crystal; symmetry; case; functional; remark; result; observed
SrPtSn₃; Fmm2, No. 42; -; PBEsol; -; elastic Debye temperature θ_D 169.4 K; -
Pd₂Pt₆In; Imm2, No. 44; -; PBEsol; -; "N(E) within ~0.4 eV of E_F 0.997 states/eV per atom; shear modulus (VRH average) 72.36 GPa; modulus of elasticity (Hill average) 197.5 GPa; highest zone-center phonon frequency of the computed cell 197.5 1/cm; ΔH_mix relative to Pt₈In (I4/mmm) and Pd₈In (I4/mmm) -23.53 meV/atom; Poisson's ratio from the Hill-averaged bulk and shear moduli 0.365"; -
Mn₂NiPd; P4/mmm, No. 123; -; PBEsol; -; ΔH_mix relative to MnPd (P4/mmm) and MnNi (P4/mmm) 49.81 meV/atom; -
6R-tantalum diselenide; -; -; HSE06+D3(BJ); -; N(E) within ~0.4 eV of E_F 0.433 states/eV per atom; -
K₂MnCl₄Br₂ (101); I4/mmm, No. 139; 22.6 Å thick layer; vdW-DF-C09; doubtful: it includes the strain energy of another functional's geometry; surface energy σ 0.25 J m⁻²; -
HfFeRhAl; -; (110) surface slab, around 9 angstroms thick, outermost aluminum swapped out for indium; r2SCAN; -; net magnetic moment μ 0.22 μ_B/atom; -
indium monotelluride (InTe); I4/mcm, No. 140; -; MACE-MPA-0 (machine-learned potential); -; E_form -0.32 eV/atom; formation enthalpy = -71.2 kJ/mol (298.15 K, direct synthesis in a calorimetric bomb)
TiAg₂Cu₃Al₄; Cm, No. 8; Cd(Ag) (13-fold site), on 1 of 6 sublattice sites; r2SCAN; -; "unit-cell parameter a 13.04 angstrom; b-axis length 4.167 angstrom; cell length c 6.444 angstrom; average bond length at the dopant site (13 nearest neighbors) 2.887 angstrom; atomic volume change ΔΩ/Ω_0 1.037 %"; -
In₅Al₂As₄Sb₃; Cm, No. 8; Ga(Al) (next to 3 As and 1 Sb), on 1 of 6 sublattice sites; PBEsol0; -; "theoretical maximum gap around the Fermi energy 0.734 eV; theoretical HOMO-LUMO gap 0.734 eV"; -
Ba₂ZnAsSb (100); P2₁/m, No. 11; 14.9 Å thick layer; vdW-DF3-opt2; -; ionization potential 3.20 eV; -
CaLa₄Ag₅ (110); P4/mmm, No. 123; 5.2 Å thick layer; PBEsol; -; E_vac − E_F 2.80 eV; -
Pt2B; P63/mmc; In substituting for Pt, 1 in 16; r2SCAN; -; N(E) within ~0.4 eV of E_F 0.381 states/eV per atom; -
WIrRhAl; I4/mmm; -; LDA; -; "N(E) within ~0.4 eV of E_F 0.322 states/eV per atom; ΔH_mix relative to WRh₂Al (P4/mmm) and WIr₂Al (P4/mmm) -8.298 meV/atom"; -
Cs₃RbK₂Sb₂ (112̄0); P3m1, No. 156; 15.4 Å thick layer; HSE06; doubtful: it includes the strain energy of another functional's geometry; surface energy σ 0.22 J m⁻²; -
ordered Mg₀.₂Zn₀.₈Pt; P4/mmm, No. 123; -; r²SCAN+SOC; -; N(E) within ~0.2 eV of E_F 0.207 states/eV per atom; -
VPd2NiGe2; P-4m2; (001) surface, 6.6 Å film; PBEsol; -; "N(E) within ~0.2 eV of E_F 0.746 states/eV per atom; degree of spin polarisation around E_F 25.98 %; highest spin moment of any atom 1.298 μB"; -